Calculated properties

Q: What does r²SCAN+rVV10 give for cubic Ga1 Mn1 (P213, cubic)?
A: The density of states within about 0.2 eV of the Fermi energy is 0.517 states/eV per atom, the spin polarization near the Fermi level is -66.83 % and the largest local magnetic moment (spin contribution) is 3.304 μB.

Task: estimate the PBE+SOC result for hexagonal La1 Ru3 Si2 (P6/mmm, hexagonal).
Answer: density of states within about 0.2 eV of the Fermi energy 0.926 states/eV per atom

Q: What does DFT-LDA give for monoclinic In1 Sb3 Se1 Te5 (Cm, monoclinic) (remark: doubtful)?
A: The density of states within about 0.2 eV of the Fermi energy is 0.252 states/eV per atom.

Task: estimate the rev-vdW-DF2 result for hexagonal Mo1 Nb1 Te4 (P-6m2, hexagonal) (+2.4% (0001) biaxial strain).
Answer: density of states within about 0.2 eV of the Fermi energy 0.532 states/eV per atom and ⟨σ∥⟩ (tension positive) 3.109 GPa

Q: What does DFT (PBEsol) give for orthorhombic C1 Ge2 Si2 Sn1 (Imm2, orthorhombic)?
A: The density of states within about 0.2 eV of the Fermi energy is 0.022 states/eV per atom.

Task: estimate the WC result for alpha-Zr.
Answer: density of states within about 0.2 eV of the Fermi energy 1.024 states/eV per atom

Task: estimate the DFT (PBE) result for CrAu4 (I4/m).
Answer: density of states within about 0.2 eV of the Fermi energy 0.495 states/eV per atom, spin polarization near the Fermi level 28.08 % and largest local magnetic moment (spin contribution) 3.562 μB
Experimentally, it has an ordered moment of 3.2 μB (Au4X structure, for Cr, literature magnetic measurement).

Q: What does DFT (PBE) give for rhombohedral C2 Nb1 Ta1 V1 (R3m, rhombohedral) (+1.5% uniaxial strain parallel to [0001])?
A: The density of states within about 0.2 eV of the Fermi energy is 0.415 states/eV per atom, the E(ε) − E(0) is 3.070 meV per atom and the axial stress under uniaxial loading (tensile positive) is 5.301 GPa.